With PET-OMat-S (machine-learned potential), we obtain for cubic ZrO2 (space group Pa-3, no. 205) (pressure: 8 GPa) (remark: doubtful: this method may have relaxed the cell to another structure than the given one) an atomic volume of 10.8 Å^3/atom. As measured, ZrO2 (P21/c) at ambient pressure has a volume of 11.74 Å³/atom (diffraction).

With PBE, we obtain for HfSiO4 (space group Cmmm) (-1.5% uniaxial strain along [001]) an atomic volume of 10.3 Å^3/atom. Experimentally, unstrained HfSiO4 (I41/amd) has a volume of 10.73 Å³/atom (diffraction).

With PBEsol, we obtain for trigonal Mg2Zn2S3Se (space group P3m1, no. 156) (+0.8% biaxial strain parallel to (10-10)) an atomic volume of 21.7 Å^3/atom.

With PBE, we obtain for hexagonal HfZrN2 (space group P-6m2, no. 187) an atomic volume of 11.9 Å^3/atom.

Calculations on cubic BaLaFe2O6 (space group Fm-3m, no. 225) (moments aligned ferromagnetically) with RPBE yield an atomic volume of 12.3 Å^3/atom.

With PBEsol, we obtain for fct PtFe (remark: not the ground state) an atomic volume of 13.3 Å^3/atom. As measured, it has a volume of 13.80 Å³/atom (diffraction).

With GFN1-xTB (tight binding), we obtain for Ag an atomic volume of 18.9 Å^3/atom. Experiment gives it a volume of 16.87 Å³/atom (diffraction).

Calculations on monoclinic Mo3Ag (space group P2/m, no. 10) (under uniaxial strain of -1.5% in the [100] direction) with PET-MAD-S 1.6 (machine-learned potential) yield an atomic volume of 15.9 Å^3/atom.

With LDA, we obtain for tetragonal AgAlO2 (space group P4/mmm, no. 123) an atomic volume of 11.6 Å^3/atom. As measured, AgAlO2 (P63/mmc) has a volume of 11.09 Å³/atom (diffraction).

With CHGNet 0.3.0 (machine-learned potential), we obtain for CoTi (space group Pm-3m) (at 6 GPa) an atomic volume of 12.8 Å^3/atom.

With Stillinger-Weber (force field), we obtain for rhombohedral Zn2SSe (space group R3m, no. 160) an atomic volume of 21.4 Å^3/atom.

With r2SCAN, we obtain for monoclinic TaSbO5 (space group P2/m, no. 10) an atomic volume of 13.6 Å^3/atom.

With PET-MAD-S 1.6 (machine-learned potential), we obtain for orthorhombic RuW2NbO8 (space group Cmmm, no. 65) (pressure: 9 GPa) an atomic volume of 10.8 Å^3/atom.

With PET-OMAD-S (machine-learned potential), we obtain for tetragonal AgSe3 (space group P4/mmm, no. 123) an atomic volume of 21.8 Å^3/atom.

With r2SCAN, we obtain for Hf2V2CN3 (space group C2/m) (+3% biaxial strain in the (100) plane) an atomic volume of 10.9 Å^3/atom.

Calculations on α-PbO2-type GeO2 (space group Pbcn) with PBE yield an atomic volume of 9.5 Å^3/atom. Measurements on GeO2 (P42/mnm) find a volume of 9.26 Å³/atom (diffraction).

With LDA, we obtain for Cs2Tl2Br3Cl3 (space group Fmm2) an atomic volume of 34.3 Å^3/atom.

With PET-OMat-S (machine-learned potential), we obtain for orthorhombic Au2AgIn (space group Pmm2, no. 25) an atomic volume of 19.1 Å^3/atom.

With PET-OMat-S (machine-learned potential), we obtain for rhombohedral Ti2Zr3Al (space group R32, no. 155) an atomic volume of 20.1 Å^3/atom.

Calculations on monoclinic Pb2SSe (space group C2/m, no. 12) (+3% biaxial strain parallel to (001)) with PET-MAD-S 1.6 (machine-learned potential) yield an atomic volume of 29.1 Å^3/atom.

Calculations on SiWO5 (space group Pm) (+1.5% biaxial strain in the (001) plane) with rev-vdW-DF2 yield an atomic volume of 13.4 Å^3/atom.

With PBE, we obtain for BaPd2Bi2 (space group P4/mmm) an atomic volume of 29.2 Å^3/atom.

With LDA, we obtain for GeSiO4 (space group C2) (+0.8% biaxial strain in the (001) plane) an atomic volume of 15.2 Å^3/atom.

Calculations on orthorhombic Hg2MgSeTe2 (space group Imm2, no. 44) with PBE yield an atomic volume of 33.6 Å^3/atom.

With MACE-MPA-0+D3(BJ) (machine-learned potential), we obtain for orthorhombic HfTi3O8 (space group Immm, no. 71) an atomic volume of 11.0 Å^3/atom.

Calculations on hexagonal Ti2SiGe (space group P-6m2, no. 187) (-2% biaxial strain parallel to (11-20)) with LDA yield an atomic volume of 16.3 Å^3/atom.

Calculations on tetragonal PtAu (space group P4/mmm, no. 123) with EAM (force field) yield an atomic volume of 17.0 Å^3/atom.

With revTPSS, we obtain for SnP2 (space group Pa-3) an atomic volume of 20.9 Å^3/atom.

With SevenNet-l3i5 (machine-learned potential), we obtain for YLuAl2O6 (space group P-3m1) an atomic volume of 11.7 Å^3/atom.

With LDA, we obtain for rhombohedral GeVCSn (space group R3m, no. 160) an atomic volume of 17.0 Å^3/atom.

With PBEsol, we obtain for trigonal CaCd2Sb2 (space group P-3m1, no. 164) an atomic volume of 27.7 Å^3/atom. Experimentally, CaCd2Sb2 (P-3m1) has a volume of 28.44 Å³/atom (diffraction).

Calculations on rhombohedral LiAgF2 (space group R-3m, no. 166) (under uniaxial strain of -1% in the [1-100] direction) with MACE-MPA-0 (machine-learned potential) yield an atomic volume of 12.6 Å^3/atom.